crystal; space group; system; theory; remark; result; observed
GaAl; Pm; Cd_Al defect (next to 8 Al and 4 Ga), 1 of 16 replaced; MACE-MPA-0 (machine-learned potential); doubtful: it relaxed to a cell whose proportions differ from the given one's by over 8%; substitution energy 0.35 eV; -
zinc-blende ZnS(110) surface; -; t_film = 5.8 Å; LDA; doubtful: it includes the strain energy of another functional's geometry; surface energy 0.66 J/m²; -
MoSeTe; P-6m2; -; r2SCAN; -; "calculated widest gap near the Fermi level 0.588 eV; calculated gap between filled and empty levels 0.588 eV"; -
HfSnSe2Te2; Pm; sheet, layer count 1; PBE+D3(BJ); doubtful; work function 5.03 eV; -
Sn2GeSeTe2; P3m1; -; revPBE; doubtful: it includes the strain energy of another functional's geometry; formation energy -0.21 eV per atom; -
CdSe2O5; C2/c; (001) surface, 13.1 Å film; WC; -; calculated band gap 3.01 eV; -
HfZr2Ti2N5; C2/m; -; WC; doubtful: it includes the strain energy of another functional's geometry; formation energy -1.89 eV per atom; -
CoAgCu(110) surface; I4mm; t_film = 7.4 Å; PW91; doubtful: it includes the strain energy of another functional's geometry; surface energy 1.39 J/m²; -
β-InGaO3(100) surface; -; t_film = 6.3 Å; LDA; -; electron affinity 5.18 eV; -
Hf2Zr3N5(100) surface; C2/m; t_film = 18.5 Å; PBEsol; -; "mean distance to the nearest neighbour 2.187 Å; distance between the film's outermost nuclei 17.17 Å; shortest distance between two atoms 2.023 Å"; -
NbMoSe4; -; Ga_Nb defect in a sheet, 25% Ga doping; LDA; -; density of states within about 0.4 eV of the Fermi level 0.480 states/eV per atom; -
tetragonal strontium titanate; -; -; PBE; -; calculated smallest direct gap 1.927 eV; band gap 3.26 eV (perovskite, single crystal, 3 K, optical absorption)
In5GaN6; P3m1; Va_N (q = 0) defect (site 2 of 6), periodic cell with 36 atoms; PBEsol; -; "calculated widest gap near the Fermi level 0.381 eV; calculated gap between filled and empty levels 0.000 eV"; -
SnGe(001) surface; Pmma; slab thickness 12.3 Å, H-passivated; PBEsol; -; surface energy relative to the bulk and H2 molecules 0.779 J/m²; -
CuO; P42/mmc; (101) surface, 10.1 Å film; PBEsol; -; work function 5.43 eV; CuO (tenorite, C2/c): work function 5.3 eV
pyrite-type gold diantimonide; -; Li_Au defect, 1 of 8 replaced; r2SCAN; -; density of states within about 0.4 eV of the Fermi level 0.382 states/eV per atom; -
MgCd2Zn3O6; R3; -; r2SCAN+rVV10; -; formation energy -1.69 eV per atom; -
Y3Au2; P4/mbm; Va_Au (q = 0) defect, 30-atom simulation cell, Au-rich chemical potentials; r2SCAN; doubtful: it includes the strain energy of another functional's geometry; formation energy 2.50 eV; -
ScVSi2; Pmn21; (100) surface, 7.2 Å film; PET-MAD-S 1.6+D3(BJ) (machine-learned potential); -; surface energy 2.13 J/m²; -
AgAl6; C2/m; Zn_Ag defect, 1 of 4 replaced; PET-OMat-S (machine-learned potential); -; substitution energy 0.03 eV; -
CrOCl (chromium(III) oxychloride); -; Se_Cl defect in a sheet, 12.5% Se doping; PBE+U; doubtful; ionization energy 6.23 eV; -
Sr2InPO6; Fm-3m; -; PBEsol+D3(BJ); -; calculated band gap 1.44 eV; -
Ba2ZrTiO6; P4mm; Sr substituting for Ba, 1 in 6; LDA; -; "lattice constant a 5.666 Å; lattice constant c 4.116 Å; mean distance from the doped site to its 12 nearest neighbours 2.844 Å; change in volume per atom -0.787 %"; -
orthorhombic cadmium diphosphide(010) surface; -; t_film = 5.5 Å; PBE; -; surface energy 0.62 J/m²; -